Computed values

Crystal & Symmetry & Case & Method & Calculated minimum direct energy gap [eV] & observed \\
\hline
GaNbO4 & P2/c & (001) surface, 12.4 Å film & HISS+SOC & 5.087 & - \\
monoclinic ZnCa$_2$NAs (100) & P2$_1$/m & 12.7 Å thick layer & HSE06 & 1.145 & - \\
trigonal ZrHf$_2$SiC$_4$ (11-20) & P3m1 & 3.5 Å thick layer & HSE06 & 1.625 & - \\
tetragonal NbTlNa$_2$O$_4$ (100) & I-42m & 5.9 Å thick layer & PBEsol & 2.933 & - \\
tetragonal AgRaPoF (100) & P4/nmm & 7.0 Å thick layer & HSE06 & 1.212 & - \\
tetragonal CaB$_2$C$_2$ (100) & I4/mcm & 5.3 Å thick layer & HSE12 & 3.024 & - \\
rhombohedral scandium(III) iodide & R-3 & freestanding sheet, 3-layer-thick film & HISS & 3.861 & - \\
rhombohedral AgP$_2$BiSe$_6$ & R-3 & freestanding sheet, 2-layer-thick film & HSE06@PBE & 2.442 & bulk AgP2BiSe6 (R-3): smallest direct gap 1.67 eV (20 K, micro-thermoreflectance) \\
orthorhombic ordered In$_{0.2}$Al$_{0.8}$P$_{0.4}$As$_{0.6}$ (100) & Imm2 & 4.0 Å thick layer & MS2 & 1.969 & - \\
tetragonal PoGa$_2$Se$_4$ (101) & I4/m & 9.7 Å thick layer & HSE06 & 2.259 & - \\
orthorhombic ordered In$_{0.6}$Al$_{0.4}$As$_{0.8}$Sb$_{0.2}$ (010) & Imm2 & 8.5 Å thick layer & HISS & 1.626 & - \\
Ga4N3P & - & (11-20) film, about 8 Å thick (on the ordered crystal's own axes), with Sb for the outermost P & HSE06 & 1.232 & - \\
monoclinic Cu$_2$Y$_2$O$_5$ (010) & C2/m & 3.9 Å thick layer & HISS & 0.571 & - \\
orthorhombic Pd$_3$K$_2$Te$_4$ (001) & Fmmm & 6.7 Å thick layer & GW (G₀W₀@r²SCAN) & 2.199 & - \\
Tl2HgBr4 & C2/m & (110) surface, 8.4 Å film & r²SCAN & 2.966 & - \\
orthorhombic AuCs$_3$Ge$_4$ (001) & Pmmn & 12.2 Å thick layer & r²SCAN & 0.671 & - \\